Computed values

LaLiSb (F-43m, No. 216), (110) facet by r²SCAN → specific surface energy 0.4 J/m^2
YCCl (C2/m, No. 12), scheme: MBD-FI, parts: layers by PBE+MBD-FI → PBE+MBD-FI volume per atom 19.17 A^3/atom, exfoliation energy per unit area at the PBE+MBD-FI level 13.1 meV/Å^2
PbFCl-type LaSeF (P4/nmm, No. 129) by r2SCAN+rVV10 → heat of formation -3.4 eV per atom
pyrite-type PtP<sub>2</sub>, (100) facet by PET-MAD, on a structure that it relaxed and DFT didn't → ΔE<sub>ads</sub> of C* (MLFF energy, MLFF-optimised geometry) 2.94 eV, adsorption energy E<sub>ads</sub> of CH<sub>3</sub> (structure optimized and energy computed with a machine-learning interatomic potential) -0.75 eV, difference in adsorption energies (C minus CH<sub>3</sub>) from geometry optimisation with a machine-learned force field 3.70 eV
SrSmThAl6H (P3m1) by r²SCAN → cell volume per atom 22 A^3/atom
AlAcN<sub>2</sub> (Cmce, No. 64), (010) facet by r2SCAN+rVV10 → ionization energy 1.7 eV
ZnTe with P impurities at 10^19.2 cm⁻³, grown at 1000 °C under conditions corresponding to 0.3 on a scale from anion-poor (0) to anion-rich (1) by HSE (33% exchange) with PBEsol spin-orbit shift → acceptor level above the valence band maximum 0.0447 eV
CCH|Si1Ge3|H at +0.5% strain with 4×10¹² electrons per cm² by LDA (charged gate) → bandgap Stark shift -38 meV, gate bias 2.06 V, t<sub>CET</sub> 2.59 nm
Pb<sub>2</sub>CsF<sub>5</sub> (I4/mmm, No. 139) by r²SCAN → total magnetic moment per atom 0.0 μB per atom
Be<sub>3</sub>LaKO<sub>5</sub> (P321, No. 150) by HSE → calculated E<sub>g</sub>^dir 1.72 eV
Pt<sub>2</sub>Ba<sub>2</sub>SiP (P2<sub>1</sub>, No. 4), (101) facet by r²SCAN → WF 2.0 eV
AlSbO3 (R-3) by HSE06+D3 → heat of formation -2.3 eV per atom
Ni2SmB2 (C2/c) by r²SCAN → density ρ 7.75 g/cm³, formation energy with respect to competing phases -30 meV atom⁻¹, D(E<sub>F</sub>) 0.44 per eV per atom
Sc2RuIn (P4/mmm), (001) surface by r2SCAN+rVV10 → specific surface energy 1.3 J/m^2
Si: silicon with 3 As added and 4 Si removed, in charge state +1, structure 2d8283 by PBEsol → energy relative to the initial configuration -0.68 eV
La<sub>3</sub>KP<sub>2</sub>Te<sub>2</sub> (R-3m, No. 166), (01-18) facet by r2SCAN+rVV10 → specific surface energy 0.6 J/m^2
CuLaSe<sub>2</sub> (P2<sub>1</sub>/c, No. 14) by r²SCAN → high-frequency dielectric constant ε<sub>∞</sub> (r2SCAN) 9.30
Cu<sub>3</sub>I<sub>2</sub>Cl (Cc, No. 9) by HSE → calculated E<sub>g</sub>^dir 2.56 eV
fluorite-type HgF<sub>2</sub> by r²SCAN → heat of formation -1.6 eV per atom; vs measured: formation enthalpy -422.6 kJ/mol (cubic, 298 K)
Cd<sub>2</sub>HgBr<sub>4</sub>Cl<sub>2</sub> (R-3m, No. 166), (0001) facet by r2SCAN+rVV10 → ionization energy 7.2 eV
WAcN<sub>3</sub> (R3c, No. 161) by r²SCAN → heat of formation -1.2 eV per atom
AuBa (Pm-3m, No. 221) by GGA-PBE → heat of formation -0.7 eV per atom
WS<sub>2</sub> with Nb impurities at 10^19.7 cm⁻³, grown at 900 °C under conditions corresponding to 0.6 on a scale from anion-poor (0) to anion-rich (1) by HSE06 with PBEsol spin-orbit shift → acceptor level above the valence band maximum 0.177 eV
Ge:Ga ([Ga] = 10^20.63 cm⁻³) grown at 700 °C by HSE (25% exact exchange in Si, 33% in Ge) defect energies in mass action → log10 of the hole concentration in cm⁻³ 20.63, log₁₀ of the solute saturation concentration in cm⁻³ 20.56
Tl3TaSe4 (I-43m) by r²SCAN → total magnetic moment per atom 0.0 μB per atom
mullite-type Al<sub>5</sub>O<sub>9</sub>B by r²SCAN → cell volume per atom 11 A^3/atom; vs measured: volume 10.91 Å³/atom (diffraction)
Pt<sub>3</sub>Ti (P6<sub>3</sub>/mmc, No. 194) by r²SCAN → cell volume per atom 15 A^3/atom; vs measured: Pt3Ti (P-3m1): volume 14.61 Å³/atom (diffraction)
Ga<sub>2</sub>Ra<sub>3</sub>O<sub>5</sub>Br<sub>2</sub> (I4/mmm, No. 139), (001) facet by HSE06, with the vacuum from r2SCAN+rVV10 → ionization energy I from DFT-HSE06 7.73 eV, electron affinity χ of the lowest-energy surface calculated with HSE06 5.54 eV
AlSiS3 (R-3), neutral Si vacancy, Si-rich by r²SCAN → formation enthalpy 2.7 eV
CdPtMg<sub>2</sub> (Fm-3m, No. 225) by r²SCAN → cell volume per atom 17 A^3/atom
B2 AlIr (Pm-3m, No. 221), face: (1 1 0), rich: Al by r²SCAN → surface energy of the most stable (110) termination in the Al-rich limit 1.97 J/m^2
Al<sub>4</sub>LaBa (P-3m1, No. 164) by r²SCAN → total magnetic moment per atom 0.0 μB per atom